| Formula | Symmetry | System | Theory | Calculated energy band gap [eV] | expt. |
|---|---|---|---|---|---|
| AuInO₆Sc₂ | No. 2 | - | DD-RSH-CAM | 4.31 | - |
| MnP-type PW | No. 62 | - | HSEsol | 0.00 | band gap = 0 eV (B31, a metal, no gap) |
| TiNiGe | P-6m2 | - | AM05 | 0.00 | - |
| F₆YZr | No. 225 | +1% uniaxial strain along [110] | HSE06 | 0.00 | - |
| ordered Sn₀.₁₂₅Ge₀.₆₂₅Si₀.₂₅ | No. 82 | - | HSE06 | 0.77 | - |
| AgGaNiSr | No. 160 | on the lattice of SrNiCuGa | r2SCAN | 0.00 | - |
| Au₃Pt₂Sr | No. 191 | - | HSE06 | 0.00 | - |
| orthorhombic P₂W | - | -1% biaxial strain in the (100) plane | HSEsol+SOC | 0.00 | unstrained P2W (Cmc21): band gap = 0 eV (a metal, no gap) |
| In7Al | Fm-3m | - | r2SCAN-L | 0.00 | - |
| TaNi2Al | P4/mmm | - | r2SCAN+rVV10 | 0.00 | TaNi2Al (Heusler, Fm-3m): band gap = 0 eV (a metal, no gap) |
| K3LuBr6 | R3 | - | LDA | 4.22 | - |
| Cd₂HgMgS₄ | No. 6 | +2.4% uniaxial strain along [001], other dimensions held | HSE06 | 2.04 | - |
| InAl3As2Sb2 | R3m | -1.5% biaxial strain in the (0001) plane | HSE06 | 1.15 | - |
| Se₄SnY₂ | No. 12 | - | HSE06 | 1.27 | - |
| Cu₄NiZr | No. 216 | - | HSE06 | 0.00 | - |
| CGe₉ | No. 160 | - | OFR2 | 0.00 | - |
| Sr5MgS6 | C2/m | on the lattice of Ca5MgS6 | HSE06 | 3.08 | - |
| wurtzite SZn | No. 186 | at 6 GPa | WC | 2.30 | SZn (2H, P63mc) at ambient pressure: band gap = 3.91 eV (2 K, gap at Gamma) |
| Ba₂Br₅ | No. 72 | - | HSE12 | 0.00 | - |
| AgC₂N₂Na | No. 166 | - | DD-PBE0 | 4.99 | - |
| Cu2TiSe3 | C2/m | - | HSE06 | 0.89 | - |
| HfIr | No. 123 | - | vdW-DF3-opt1 | 0.00 | - |
| ordered Hg₀.₅Zn₀.₅Te | No. 115 | +1.5% biaxial strain in the (001) plane | evGW@r2SCAN | 0.95 | - |
| RhSbTi | No. 216 | on the lattice of TiRhBi | WC | 0.70 | - |
| ordered Hf₁.₅Zr₀.₅N | No. 38 | - | mBEEF | 0.00 | - |
| 2H-SiC | P63mc | -4.5% uniaxial strain along [0001], other dimensions held | r2SCAN | 2.61 | unstrained SiC (2H, P63mc): band gap = 3.3 eV (indirect) |
| Cd₂MgO₃ | No. 9 | - | WC | 0.58 | - |
| N₂S₂SeY₄ | No. 12 | - | HSE06 | 2.28 | - |
| N₂NaTa | No. 122 | - | evGW0@r2SCAN | 3.91 | - |
| AgAlSe₄Si | No. 82 | +2% uniaxial strain along [001], other dimensions held | HISS | 3.32 | - |
| OSrTeZn | No. 186 | +1.5% biaxial strain in the (10-10) plane | r2SCANh | 2.82 | - |
| BaMgSe₄Zr | No. 125 | - | HLE16 | 2.69 | - |